Calculated properties

B3LYP+SOC predicts that In6AlSb7 in R3m has a computed smallest direct gap of 0.265 eV.
HSE06 hybrid DFT predicts that Ag₂CdSiSe₃Te in Cm has a computed band gap of 1.18 eV.
PET-OMAD-S (machine-learned potential) predicts that Zn₄Pt₂GaSi in P6̄m2 has a volume of 15.2 Å³/atom.
DFT (PBEsol) gives SnCO₂Cl in C2/m a bulk modulus of 14 GPa.
DFT-LDA gives BiSbO3 in Pna21 (remark: doubtful: it includes the strain energy of another functional's geometry) an energy of mixing from Bi2O3 and Sb2O3 in the Pccn structure of -10.24 meV/atom.
HSE06 hybrid DFT predicts that PbSi₄C in Imm2 (-1.2% uniaxial deformation along [010]) (remark: without LO-TO splitting) has a highest zone-center phonon frequency of 663 cm-1.
r2SCAN meta-GGA predicts that TaRuFeZn in F-43m has a net magnetic moment of 0.24 μB/atom.
DFT (PBEsol) gives Sc₂O₂Se in P3̄m1 a bulk modulus of 138 GPa.
DFT (PBEsol) gives TaRu₃Co₂ in P6̄m2 a volume of 13.1 Å³/atom.
MACE-MPA-0 (machine-learned potential) gives CaAl₂C₂ in P3̄m1 (ε_biax = -2.4% in the (0001) plane) a volume of 12.6 Å³/atom.
r2SCAN meta-GGA gives Cd₂Si₃GeO₁₀ in P1̄ (remark: without LO-TO splitting) a highest zone-center phonon frequency of 1006 cm-1.
SCAN+rVV10 predicts that SrAl₄O₇ in C2/c (ε_biax = +1% in the (001) plane) has a volume of 13.2 Å³/atom. In the lab, unstrained SrAl4O7 (C2/c) shows a volume of 13.03 Å³/atom (diffraction).
r2SCAN meta-GGA predicts that Ge₅Sn in P3m1 has a volume of 24.9 Å³/atom.
evGW@r2SCAN gives PbSiO₄ in P4̄2₁m (in the unit cell of SnSiO₄) a computed band gap of 2.71 eV.
SevenNet-l3i5 (machine-learned potential) gives MgLaPd₂Ge₂ in P3̄m1 a volume of 19.6 Å³/atom.
PET-MAD-S 1.6 (machine-learned potential) gives BaTiN₂ in I4̄2d (at a pressure of 5 GPa) a volume of 16.2 Å³/atom.
HSE06+D3(BJ) gives Hf₂ZrS₄Se₂ in P3m1 a volume of 22.1 Å³/atom.
PET-OMAD-S (machine-learned potential) gives LaRhSi₂ in R3̄m a shear modulus (Hill average) of 48.87 GPa, a Young's modulus (Hill average) of 128.5 GPa, an elastic constant C11 of 204.7 GPa, an elastic constant C12 of 109.9 GPa, an elastic constant C13 of 66.01 GPa and an elastic constant C33 of 166.7 GPa.
r2SCAN meta-GGA predicts that MgPb4S5 in Immm has a bulk modulus of 59 GPa.
DFT (PBEsol) predicts that La₂OS₂ in Ibam (remark: without LO-TO splitting) has a highest zone-center phonon frequency of 467 cm-1.
HSE06 hybrid DFT predicts that α-NaAlO₂ in R3̄m has an onset of strong absorption (10 per μm) of 7.335 eV, a reflectance at 589 nm of 5.637 %, a refractive index at 589 nm of 1.623, an extinction coefficient at 589 nm of 0.000, a refractive index at 193 nm of 1.798 and an extinction coefficient at 193 nm of 0.000. Measurements on NaAlO2 (Pna21) find a refractive index of 1.566 (at 589 nm).
HSE06 hybrid DFT predicts that Ba₃SrHf₄O₁₂ in Amm2 (ε_biax = +3.6% in the (001) plane) has a computed band gap of 4.93 eV.
HSE06 hybrid DFT gives MgZn₃Zr₄Rh₄ in I4mm (-1.6% uniaxial deformation along [001]) a computed band gap of 0.00 eV.
SevenNet-l3i5 (machine-learned potential) gives NaAgIn2Se3Te in P1 an elastic Debye temperature of 143.9 K.
DFT (PBEsol) gives NbW2Pt3 in P4/mmm a density of states within about 0.2 eV of the Fermi level of 0.722 states/eV per atom, a shear modulus (Hill average) of 149.9 GPa, a Young's modulus (Hill average) of 385.4 GPa, an elastic constant C11 of 591.0 GPa, an elastic constant C12 of 74.28 GPa and an elastic constant C13 of 223.7 GPa.
HSE06 hybrid DFT gives SnPb₃CGe₃ in P3m1 a computed band gap of 0.00 eV.
r2SCAN meta-GGA gives MnPd₈ in I4/mmm a density of states within about 0.2 eV of the Fermi level of 0.875 states/eV per atom, a spin polarisation near the Fermi level of -28.38 % and a largest spin moment on one atom of 4.263 μB.
r2SCAN meta-GGA predicts that ZnTe in P6422 (+0.75% uniaxial strain along [0001]) has an energy relative to the unstrained cell of 0.330 meV/atom and a uniaxial stress, positive in tension of 0.552 GPa.
r2SCAN meta-GGA predicts that LiSbF₆ in Fm3̄m has a lowest optical phonon at the zone centre (negative if imaginary) of -51.29 cm⁻¹, a mean electronic relative permittivity of 1.863, a long-wavelength refractive index (mean over directions) of 1.365 and a birefringence (extraordinary less ordinary index) of 0.000.
HSE06 hybrid DFT predicts that ordered HgS₀.₅Se₀.₅ in I4₁/amd (at a pressure of 2 GPa) has a density of states within about 0.2 eV of the Fermi level of 0.363 states/eV per atom.
r2SCAN meta-GGA predicts that ScYAuAg in F4̄3m has a volume of 21.5 Å³/atom.
r2SCAN meta-GGA gives ordered In₀.₅Al₀.₅N in R3̄m (biaxially strained by +1.6% in the (112̄0) plane, cell otherwise fixed) an energy relative to the unstrained cell of 8.517 meV/atom and a mean in-plane stress, positive in tension of 8.234 GPa.